1. monoclinic Ga2AlTe3 in C2/m, #12, point defect V_Te⁰ (next to 3 Ga), periodic cell with 36 atoms: DSH calculated maximum gap around the Fermi energy 1.691 eV, calculated occupied-unoccupied gap 1.691 eV
2. HgAl2S4 in I-4, Ge substituting for Al (site 2 of 2), 1 in 16: r²SCAN+D3(BJ)-ATM calculated maximum gap around the Fermi energy 1.964 eV, calculated occupied-unoccupied gap 0.369 eV
3. Ruddlesden–Popper Ca3Mn2O7 in Cmc21, #36, point defect Al_Mn, Al doping level: 25%: r²SCAN+rVV10 (remark: not the ground state) calculated maximum gap around the Fermi energy 0.917 eV, calculated occupied-unoccupied gap 0.000 eV; vs observed: undoped Ca3Mn2O7 (Cmc21): band gap 1.29 eV (polycrystal, 295 K, diffuse reflectance)
4. kesterite Cu2ZnGeS4, point defect Be_Cu (site 1 of 2), site fraction 1/8: r2SCAN calculated maximum gap around the Fermi energy 0.878 eV, calculated occupied-unoccupied gap 0.000 eV; vs observed: undoped Cu2ZnGeS4 (I-4): band gap 2.11 eV (10 K, optical transmission)
5. CaPb3Zr4O12 in P1: PBE0-1/3 calculated maximum gap around the Fermi energy 5.625 eV, calculated occupied-unoccupied gap 5.625 eV
6. orthorhombic LaAuS2 in Pnnm, #58, point defect Te_S, site fraction 1/16: HSE06 calculated maximum gap around the Fermi energy 1.983 eV, calculated occupied-unoccupied gap 1.983 eV
7. triclinic In5Al2P7 in P1, #1, point defect Si_Al (site 1 of 2), site fraction 1/4: PBEsol calculated maximum gap around the Fermi energy 1.058 eV, calculated occupied-unoccupied gap 0.000 eV
8. Ba3V2O8 in R-3m: GW (G0W0@PBE) calculated maximum gap around the Fermi energy 6.306 eV, calculated occupied-unoccupied gap 6.306 eV; vs observed: band gap 3.8 eV (powder, diffuse reflectance)
9. monoclinic KVS2O8 in C2/m, #12, point defect Cu_i⁰, periodic cell with 36 atoms: r²SCAN+D3(BJ) calculated maximum gap around the Fermi energy 1.824 eV, calculated occupied-unoccupied gap 0.000 eV
10. hexagonal La2O3, point defect S_O (6-fold site), site fraction 1/18: B1WC calculated maximum gap around the Fermi energy 4.910 eV, calculated occupied-unoccupied gap 4.910 eV; vs observed: undoped La2O3 (P-3m1): band gap 6.0 eV (indirect, approximate)
11. orthorhombic K3H2F in Immm, #71, point defect Se_F, site fraction 1/5: HISS calculated maximum gap around the Fermi energy 3.438 eV, calculated occupied-unoccupied gap 1.736 eV, total magnetization of the cell 1 Bohr magnetons, maximum local spin moment 0.754 Bohr magnetons
12. hexagonal LuCuO2 in P63/mmc, #194, point defect Cu_Lu⁰, periodic cell with 32 atoms: r²SCAN0 calculated maximum gap around the Fermi energy 2.494 eV, calculated occupied-unoccupied gap 1.712 eV, total magnetization of the cell 2 Bohr magnetons, maximum local spin moment 1.009 Bohr magnetons
13. rock-salt ZnO in Fm-3m, Y substituting for Zn, 12.5% Y: LAK calculated maximum gap around the Fermi energy 1.392 eV, calculated occupied-unoccupied gap 0.000 eV; vs observed: undoped ZnO (hexagonal, P63mc): band gap 3.3 eV
14. β-B3Si: HLE16 calculated maximum gap around the Fermi energy 1.569 eV, calculated occupied-unoccupied gap 1.569 eV; vs observed: band gap 2.0 eV (diffuse reflectance)
15. monoclinic Sr2ZnTeO6 in C2/m, #12, point defect Ag_Zn, site fraction 1/4: AM05 calculated maximum gap around the Fermi energy 0.825 eV, calculated occupied-unoccupied gap 0.065 eV; vs observed: undoped Sr2ZnTeO6 (C2/m): band gap 4.14 eV (powder, 298 K, diffuse reflectance)
16. CuZn2P2O8 in P-1, Hg substituting for Zn, 1 in 4: DD-r²SCANH (remark: doubtful) calculated maximum gap around the Fermi energy 5.288 eV
17. monoclinic Ge2ZrF8 in C2/m, #12, point defect O_F (site 3 of 3), site fraction 1/32: HSE06 (remark: doubtful) calculated maximum gap around the Fermi energy 2.426 eV
18. rhombohedral KZn2BO3Br2 in R32, #155, point defect Cu_i⁰, periodic cell with 36 atoms: HSE06 calculated maximum gap around the Fermi energy 3.619 eV, calculated occupied-unoccupied gap 0.000 eV; vs observed: undoped KZn2BO3Br2 (R32): optical gap 6.01 eV (UV absorption edge)
19. rhombohedral LaY2LuO6 in R3, #146: HSE06 calculated maximum gap around the Fermi energy 5.791 eV, calculated occupied-unoccupied gap 5.791 eV
20. Ag2ZnSiO4 in Pc, Rh substituting for Zn, 1 in 4: HSE06 calculated maximum gap around the Fermi energy 1.522 eV, calculated occupied-unoccupied gap 1.522 eV, total magnetization of the cell 3 Bohr magnetons
21. Li2CdGeO4 in Pmn21: AM05 calculated maximum gap around the Fermi energy 2.468 eV, calculated occupied-unoccupied gap 2.468 eV
22. juangodoyite Na2CuC2O6 in P21/c, #14, point defect Mn_Na, site fraction 1/8: HSE12s (remark: doubtful) calculated maximum gap around the Fermi energy 1.369 eV
23. Pb7SSe4Te2 in C2/m, neutral H interstitial, 42-atom cell: LDA calculated maximum gap around the Fermi energy 0.367 eV, calculated occupied-unoccupied gap 0.000 eV
24. AgInTe2 in I-42d, Cd substituting for Ag, 1 in 8: HSE06 calculated maximum gap around the Fermi energy 0.811 eV, calculated occupied-unoccupied gap 0.000 eV; vs observed: undoped AgInTe2 (I-42d): band gap 0.93 eV